DFT results

r2SCAN meta-GGA gives the tellurium(111) surface (No. 221) (film 9.1 angstroms in thickness) (remark: doubtful) a density of states N(E) averaged over approximately E$_F$ ± 0.2 eV of 0.695 states/eV per atom.
MVS predicts that a (001) film of Mg$_2$Sc$_2$Zr (around 11 Å in thickness, indices relative to the ordered structure's axes) has a density of states N(E) averaged over approximately E$_F$ ± 0.2 eV of 0.712 states/eV per atom.
mBEEF predicts that the (010) surface of NbCo (Pnma) (7.9 Å film) has a density of states N(E) averaged over approximately E$_F$ ± 0.2 eV of 0.991 states/eV per atom.
r2SCAN meta-GGA gives the (10-10) surface of Ti3Cu4Si2 (P-62m) (20.9 Å film) a density of states N(E) averaged over approximately E$_F$ ± 0.2 eV of 0.505 states/eV per atom.
r2SCAN meta-GGA gives Co (P6/mmm) a density of states N(E) averaged over approximately E$_F$ ± 0.2 eV of 0.710 states/eV per atom, a mean Fermi velocity ⟨v$_F$⟩ of 3.767 10⁵ m/s, a spin polarization P close to the Fermi level of -64.28 % and a max. atomic spin moment m$_s$ of 1.912 μB. In the lab, Co (P63/mmc) shows an ordered moment of 1.71 μB (powder, for Co).
r2SCAN meta-GGA gives Cu$_2$Si$_2$Sr (No. 139) a density of states N(E) averaged over approximately E$_F$ ± 0.2 eV of 0.307 states/eV per atom.
DFT-LDA predicts that ReB2-type RuB2 (P63/mmc) has a density of states N(E) averaged over approximately E$_F$ ± 0.2 eV of 0.378 states/eV per atom.
r2SCAN meta-GGA gives AlV$_3$ (No. 65) a density of states N(E) averaged over approximately E$_F$ ± 0.2 eV of 1.169 states/eV per atom and a mean Fermi velocity ⟨v$_F$⟩ of 2.755 10⁵ m/s.